Benchmark for (C12H8Cl)Cl (P-1)

Volume. Calculations give 10.75 Å³/atom with HSE06+D3 and 10.8 Å³/atom with r²SCAN+D4. Measurements give 10.75 Å³/atom (125 K, diffraction).